Calculated properties

At the DFT-r2SCAN level, cubic SrCaCdPb (space group F-43m, cubic) shows a theoretical density of 5.95 g/cm^3, an E<sub>coh</sub> of 2.52 eV per atom and a DOS at the Fermi level of 0.12 per eV per atom.
According to DFT-HSE06, Li3Tl3Br10 (space group P-1) has a calculated direct band gap of 2.60 eV.
According to DFT-r2SCAN, tetragonal Nd<sub>2</sub>CrN<sub>3</sub>S (space group P4/nmm, tetragonal) has a cell volume per atom of 14.7 Å³ per atom.
According to r2SCAN+U, tetragonal FeTiF<sub>7</sub> (space group I4<sub>1</sub>22, tetragonal) has an E<sub>form</sub> of -3.12 eV per atom.
According to r2SCAN+rVV10, triclinic SnS<sub>4</sub> (space group P-1, triclinic) has an E<sub>form</sub> of -0.28 eV per atom.
According to DFT-HSE06, orthorhombic Rb<sub>5</sub>AgO<sub>2</sub>(CO<sub>3</sub>) (space group Pmm2, orthorhombic) has a calculated VBM–CBM gap of 2.43 eV.
According to DFT-HSE06, tetragonal GaOI (space group P4/nmm, tetragonal) has a calculated direct band gap of 1.35 eV.
According to r2SCAN+U, monoclinic FeTcO<sub>4</sub> (space group C2/m, monoclinic) has a cell volume per atom of 10.5 Å³ per atom.
According to DFT-r2SCAN, rhombohedral K<sub>3</sub>(BH<sub>4</sub>)(B<sub>12</sub>H<sub>12</sub>) (space group R3, rhombohedral) has a theoretical density of 1.40 g/cm^3, a decomposition energy ΔE<sub>d</sub> (compound minus competing phases) of 8 meV/atom and an E<sub>coh</sub> of 4.17 eV per atom.
At the DFT-PBE level, ZrTaIr2 (space group P4/mmm) shows a cell volume per atom of 17.0 Å³ per atom.
At the r2SCAN+U level, cubic Sr<sub>2</sub>CuFeO<sub>6</sub> (space group Fm-3m, cubic) shows a cell volume per atom of 11.3 Å³ per atom.
According to DFT-r2SCAN, hexagonal ThPtSi (space group P6<sub>3</sub>/mmc, hexagonal) has a theoretical density of 11.81 g/cm^3, a decomposition energy ΔE<sub>d</sub> (compound minus competing phases) of 15 meV/atom, an E<sub>coh</sub> of 6.68 eV per atom and a DOS at the Fermi level of 0.65 per eV per atom.
At the DFT-r2SCAN level, rhombohedral Mn<sub>6</sub>CoAl<sub>3</sub> (space group R-3m, rhombohedral) shows a theoretical density of 5.68 g/cm^3, an E<sub>coh</sub> of 3.68 eV per atom and a DOS at the Fermi level of 0.57 per eV per atom.
According to r2SCANh, cubic Sr<sub>2</sub>LaAsO<sub>6</sub> (space group Fm-3m, cubic) has a cell volume per atom of 14.1 Å³ per atom.
According to r2SCAN+rVV10, tetragonal SrAg<sub>2</sub>As<sub>2</sub> (space group I4/mmm, tetragonal) has an E<sub>form</sub> of -0.53 eV per atom.
At the DFT-r2SCAN level, Ca2Au2Pb (space group P4/mbm) shows a cell volume per atom of 24.9 Å³ per atom. In experiments on it, the volume is 24.72 Å³/atom (293 K, diffraction).
According to HSEsol, hexagonal TlTaSe<sub>3</sub> (space group P6<sub>3</sub>mc, hexagonal) has a magnetic moment per atom of 0.00 Bohr magnetons per atom.
At the DFT-r2SCAN level, Tl4(CO3)F2 (space group Cm) shows a theoretical density of 7.60 g/cm^3, a decomposition energy ΔE<sub>d</sub> (compound minus competing phases) of 62 meV/atom and an E<sub>coh</sub> of 4.05 eV per atom.
According to DFT-r2SCAN, orthorhombic HgZn<sub>2</sub>WN<sub>4</sub> (space group Pmn2<sub>1</sub>, orthorhombic) has an E<sub>form</sub> of -0.12 eV per atom.
At the DFT-r2SCAN level, orthorhombic RbCrH<sub>2</sub>S (space group Cmcm, orthorhombic) shows a cell volume per atom of 20.5 Å³ per atom.
According to DFT-r2SCAN, tetragonal TlPdF<sub>6</sub> (space group P4<sub>2</sub>/m, tetragonal) has a cell volume per atom of 11.9 Å³ per atom.
At the DFT-r2SCAN level, monoclinic IrSiS (space group P2<sub>1</sub>/c, monoclinic) shows a cell volume per atom of 15.7 Å³ per atom.
According to the learned potential PET-MAD (on structures that the potential relaxed and DFT didn't), cubic Li<sub>2</sub>BeF<sub>4</sub> (space group Fd-3m, cubic) (ion: Li, by: vacancy) has a Li vacancy migration barrier from a machine-learned potential of 0.19 eV and a ML-potential V_Li diffusion barrier E<sub>mig</sub> for transport in all three directions of 0.19 eV.
According to DFT-r2SCAN, monoclinic Rb<sub>2</sub>Co<sub>3</sub>O<sub>2</sub>(SO<sub>4</sub>)<sub>2</sub> (space group C2/m, monoclinic) has an E<sub>form</sub> of -1.48 eV per atom.